Simulation summary

PET-MAD-S 1.6 (machine-learned potential) run on cubic SrZrO3 in Pm-3m finished: average volume per atom = 14.2 Å^3/atom [lab value: SrZrO3 (Pnma): volume = 13.79 Å³/atom (diffraction)]
DFT (PBEsol) run on Fe₂Co₂Pd₃Ni in P2/m, #10 finished: density of electronic states g(E) within roughly 0.2 eV on either side of the Fermi level = 0.916 states/eV per atom, spin polarization around the Fermi energy = -68.93 %, largest local spin magnetic moment μ_spin = 2.908 μB
hybrid DFT (HSE06) run on PbSrTi2O6 in Amm2 finished: calculated bandgap = 3.52 eV [lab value: Pb0.5Sr0.5TiO3 (alloy): optical gap = 3.55 eV (film)]
rev-vdW-DF2 run on GeSc2Sb2Te7 in P3m1 finished: calculated smallest valence-to-conduction band gap at the same k-point = 0.523 eV
DFT (PBEsol) run on post-perovskite magnesium metagermanate finished: ΔEf = -2.12 eV per atom [lab value: MgGeO3 (phase not stated): formation enthalpy = -1208.3 kJ/mol (298 K)]
DFT (r2SCAN) run on WTiO4 in Pnc2 finished: density of electronic states g(E) within roughly 0.4 eV on either side of the Fermi level = 0.634 states/eV per atom
PET-OMAD-S+D3(BJ) (machine-learned potential) run on Bi₂Te₂S in R-3m, #166, biaxial ε∥ = +1.2%, (0001) plane (remark: without LO-TO splitting) finished: maximum zone-center phonon frequency (no LO-TO splitting) = 199 cm^-1
DFT (PBEsol) run on ordered MnS₀.₅Se₀.₅ in P-6m2, #187, under an applied pressure of 4 GPa finished: a-axis lattice constant = 3.223 Å, unit-cell parameter c = 5.865 Å, volumetric mass density = 6.952 g/cm3, mean nearest-neighbour distance = 2.340 Å, ⟨dNN⟩ (Mn site, 7-fold coordination) = 2.423 Å
PBE0 run on CsKO in F-43m, #216, biaxial ε∥ = -0.8%, (111) plane finished: calculated smallest valence-to-conduction band gap at the same k-point = 4.518 eV
MACE-MPA-0 (machine-learned potential) run on iron monosilicide in Pm-3m, #221 finished: ΘD (elastic) = 743.9 K [lab value: FeSi (phase not stated): Debye temperature = 680 K (from elastic constants, calculated from measured elastic constants)]
DFT (PBEsol) run on marcasite-type osmium diphosphide finished: ΘD (elastic) = 557.9 K
PET-OMAD-S (machine-learned potential) run on In₂BP₂As in Imm2, #44 finished: ΘD (elastic) = 347.8 K
DFT (PBEsol) run on TiW in Cmmm, #65, under uniaxial strain of -1.5% in the [010] direction (remark: without LO-TO splitting) finished: maximum zone-center phonon frequency (no LO-TO splitting) = 242 cm^-1
DFT (PBEsol) run on TaSTe in F-43m, #216, lattice parameters set to ReSTe values finished: elastic stiffness constant C11 = 31.34 GPa, elastic stiffness constant C12 = 114.7 GPa, elastic stiffness constant C44 = -25.21 GPa
DFT (PBE) run on hafnium germanate in P2₁/m, #11 (remark: doubtful) finished: harmonic mean of the directional hole effective masses = 3.106 m0
DFT (PBEsol) run on potassium dichloroargentate in P-3m1, #164 finished: harmonic mean of the directional hole effective masses = 1.364 m0, G_Hill = 6.36 GPa, Hill Young's modulus EH = 17.95 GPa, elastic stiffness constant C11 = 45.04 GPa, elastic stiffness constant C12 = 28.11 GPa